Q: What does r²SCAN+rVV10 give for the (100) surface of orthorhombic Tl2WO4 (space group Fddd) (remark: perhaps lowered by a distortion)?
A: The surface energy is 0.28 J/m².

Q: What does r2SCAN give for KSbO3-type Bi3Ru3O11?
A: The formation energy is -1.24 eV per atom.

Task: estimate the r²SCAN, against HSE06's band edges result for the P_S defect in orthorhombic ZnBeS2 (space group Pna21).
Answer: defect's acceptor level, above the valence-band top 1.23 eV, defect's deepest level, from the nearer band edge 1.23 eV, peak energy of the acceptor's emission 2.98 eV and defect's classical barrier to capture 4.87 eV

Task: estimate the r2SCAN result for monoclinic InAlO3 (space group C2/m).
Answer: shear modulus 73 GPa and Young's modulus 190 GPa

Q: What does r2SCAN give for hexagonal Hf2Mo3C5 (space group P63/mmc)?
A: The density is 10.53 g/cm³, the energy above competing phases is 74 meV/atom, the cohesive energy is 7.24 eV/atom and the states at Fermi level is 0.13 per eV per atom.

Task: estimate the r²SCAN+rVV10, without spin-orbit coupling, over all directions result for NaNbO3 (space group R3c).
Answer: electron effective mass 1.25 electron masses

Q: What does r²SCAN+rVV10 give for the (201) surface of Cs2CaSnI6 (space group P21/c)?
A: The surface energy is 0.26 J/m².

Q: What does r²SCAN+rVV10 give for tetragonal NaCaMgZrCo3Si3 (space group P4/nmm)?
A: The density is 4.02 g/cm³, the energy above competing phases is 24 meV/atom, the cohesive energy is 4.57 eV/atom and the states at Fermi level is 0.43 per eV per atom.

Q: What does r2SCAN give for tetragonal Sc3TaFe8 (space group P-4m2)?
A: The density is 7.42 g/cm³, the energy above competing phases is -15 meV/atom, the cohesive energy is 4.94 eV/atom and the states at Fermi level is 0.35 per eV per atom.

Q: What does r2SCAN give for orthorhombic ordered Ge0.6875Si0.3125O2 (space group Cmmm)?
A: The density is 5.68 g/cm³ and the energy above competing phases is 61 meV/atom.

Q: What does r2SCAN give for the (2-1-11) surface of trigonal GeSi3O (space group P3) (remark: may be polar)?
A: The surface energy is 1.34 J/m².

Q: What does r²SCAN with the RPA's correction give for the neutral V_O defect in rhombohedral NaLuO2 (space group R-3m)?
A: The energy of a vacancy of O with the RPA's correction is 7.02 eV.

Task: estimate the r2SCAN result for La2NiSi (space group Pmmn).
Answer: mean surface energy of the equilibrium shape 0.93 J/m², share of the equilibrium shape on its main form of face 35 %, flatness of the equilibrium shape 1.35, elongation of the equilibrium shape 1.02, sphericity of the equilibrium shape 0.91 and formation energy of a 5 nm particle -0.433 eV per atom

Measurements on GeTe (R3m) find a density of 6.2 g/cm³ (approximate).
Q: What does optB86b-vdW give for hexagonal GeTe (space group P63mc)?
A: The density is 5.86 g/cm³, the energy above competing phases is 13 meV/atom and the states at Fermi level is 0.06 per eV per atom.

Task: estimate the r2SCAN result for orthorhombic Ti2Si3S (space group Cmcm).
Answer: magnetic moment 0.00 μB per atom

Task: estimate the r²SCAN+rVV10 result for cubic Zr4Pt7Zn5 (space group P-43m).
Answer: density 13.06 g/cm³, energy above competing phases 101 meV/atom, cohesive energy 5.51 eV/atom and states at Fermi level 0.47 per eV per atom

Q: What does r2SCAN give for CrB-type YGe?
A: The mean energy of a set of vacancies is 1.88 eV.

Q: What does PBEsol ΔSCF, scaled to measurement give for hexagonal BaHfSi3O9 (space group P-6c2)?
A: The estimated energy of Ce³⁺'s lowest 4f-5d absorption is 3.77 eV.

Q: What does r2SCAN give for La4Sc4PS10Cl (space group P1)?
A: The density is 4.03 g/cm³, the energy above competing phases is 50 meV/atom and the cohesive energy is 5.62 eV/atom.

Q: What does HSE06 give for triclinic TiZnAl17As19 (space group P1)?
A: The calculated band gap is 1.75 eV.

Task: estimate the RPBE result for monoclinic Pt4GaAlGe2 (space group Pm) (slab: large).
Answer: adsorption energy of CO by RPBE -0.68 eV

Q: What does a learned potential (on structures that it relaxed and DFT didn't) give for MnGeO3 ilmenite (ion: Li, by: interstitial, directions: 1)?
A: The migration barrier for interstitial Li along the easiest path, by a learned potential is 2.33 eV.

Task: estimate the r2SCAN result for orthorhombic CsPt5SnTe2 (space group Cmmm).
Answer: shear modulus 20 GPa and Young's modulus 52 GPa

Q: What does r²SCAN+rVV10 give for the (01-12) surface of rhombohedral HgCd3TeSe3 (space group R3m)?
A: The surface energy is 0.38 J/m².

Q: What does DD-r²SCANH with spin-orbit coupling give for enargite-type Cu3PS4?
A: The calculated band gap is 2.17 eV.

Q: What does r2SCAN give for the (100) surface of cubic Na3BaMo4O12 (space group Im-3)?
A: The surface energy is 1.08 J/m².

Q: What does r²SCAN+rVV10 give for the (01-11) surface of AgScTe2 (space group P3m1)?
A: The surface energy is 0.39 J/m².

Q: What does r2SCAN give for monoclinic Mn2FeOs2Ir (space group C2/m)?
A: The shear modulus is 130 GPa and the Young's modulus is 328 GPa.

Experiment gives W5Si3 (I4/mcm) a density of 14.5 g/cm³.
Task: estimate the r2SCAN result for tetragonal W5Si3 (space group P4/nmm).
Answer: density 14.39 g/cm³, energy above competing phases 6 meV/atom, cohesive energy 6.90 eV/atom and states at Fermi level 0.27 per eV per atom

Task: estimate the HSE06 with spin-orbit coupling where it matters, averaged at 300 K, over all directions result for monoclinic YTa3N6 (space group P21/m).
Answer: mean hole mass in HSE06 0.58 mₑ

Task: estimate the r2SCAN result for the (110) surface of tetragonal Fe4Co (space group I4/mmm).
Answer: surface energy 2.64 J/m²

Q: What does r²SCAN+rVV10 give for rhombohedral ordered Mg0.2Cd0.8O (space group R-3m)?
A: The calculated band gap is 0.41 eV.